[r2SCAN] Ga2AuRh2MnTi2 (P-4m2): atomic volume = 14.2 A^3/atom
[rVV10] CTe2 (carbon ditelluride) (P4_2/mnm): atomic volume = 34.7 A^3/atom
[r2SCAN+D3(BJ)] AgH4WNO4 (I-4): atomic volume = 12.6 A^3/atom
[MACE-MPA-0 (machine-learned potential)] 2H-copper gallium oxide (P6_3/mmc), uniaxial strain ε = -1% along [0001]: atomic volume = 11.4 A^3/atom; vs measured: unstrained CuGaO2 (R-3m): volume 11.32 Å³/atom (diffraction)
[SCAN+rVV10] Ti2Al2O7 (C2/m): atomic volume = 11.3 A^3/atom
[r2SCAN] Sn5SiC4 (Cm), P = 8 GPa: atomic volume = 16.0 A^3/atom
[rVV10] Al5NAs2P2 (R3m): atomic volume = 19.9 A^3/atom
[LDA] RuTaLiSi (F-43m): atomic volume = 13.1 A^3/atom
[GFN1-xTB (tight binding)] Ir8W (I4/mmm): atomic volume = 15.4 A^3/atom
[r2SCAN] GaIr2Fe4Si (P-4m2): atomic volume = 12.6 A^3/atom
[PET-MAD-S 1.6+D3(BJ) (machine-learned potential)] B2NP (Pmma): atomic volume = 12.0 A^3/atom
[PBEsol] CuNi3 (Pmmn): atomic volume = 10.6 A^3/atom
[r2SCAN] Ag5Si (Amm2): atomic volume = 16.9 A^3/atom
[PBEsol] TiPd2O6 (P-31m): atomic volume = 10.3 A^3/atom
[SevenNet-0 (machine-learned potential)] Hf4CN (I4_1md): atomic volume = 16.0 A^3/atom
[HSE06+D3] CH4N2Se (P-42_1m): atomic volume = 13.8 A^3/atom
[EAM (force field)] Ni3Co3MoTa (Amm2): atomic volume = 12.0 A^3/atom
[HSE06+D3(BJ)] C8H7Cl4N2O2 (P21/m), at 4.5 GPa: atomic volume = 10.0 A^3/atom; vs measured: C8H7Cl4N2O2 (P21/m) at ambient pressure: volume 11.99 Å³/atom (100 K, diffraction)
[HSEsol] Tm2O2Se (thulium oxyselenide) (P-3m1): atomic volume = 16.3 A^3/atom
[r2SCAN] FeSbSe (P21/c), -2.4% biaxial strain in the (001) plane: atomic volume = 17.3 A^3/atom
[rev-vdW-DF2] Nb2PdSe6 (C2/m), +1.5% biaxial strain parallel to (100): atomic volume = 21.9 A^3/atom
[PBEsol] Ni3Co5Fe2 (P3m1): atomic volume = 10.5 A^3/atom
[r2SCAN] AlZnZr2 (P4/mmm): atomic volume = 18.7 A^3/atom
[r2SCAN+rVV10] GaCoSc2 (P4/mmm): atomic volume = 17.1 A^3/atom
[PBEsol] Fe5Ge2 (Ibam), +2% biaxial strain parallel to (001): atomic volume = 12.1 A^3/atom
[r2SCAN] Pd2LaIn (R-3m): atomic volume = 22.4 A^3/atom; vs measured: Pd2LaIn (P63/mmc): volume 21.84 Å³/atom (293 K, diffraction)
[PET-MAD-S 1.6 (machine-learned potential)] AuSrAs (P-6m2): atomic volume = 24.8 A^3/atom
[r2SCAN] AlFe5 (C2/m), FM state (remark: doubtful): atomic volume = 12.0 A^3/atom
[Stillinger-Weber (force field)] CdHg3STe3 (Amm2), +2% biaxial strain in the (001) plane: atomic volume = 31.9 A^3/atom
[PBEsol] Zn6HgCd3S10 (Pm): atomic volume = 21.4 A^3/atom
[PET-OMAD-S (machine-learned potential)] Hg2Cd2SeTe3 (Fmm2): atomic volume = 32.9 A^3/atom
[r2SCAN+D3(BJ)] C10H10O4Se2 (P-1): atomic volume = 10.2 A^3/atom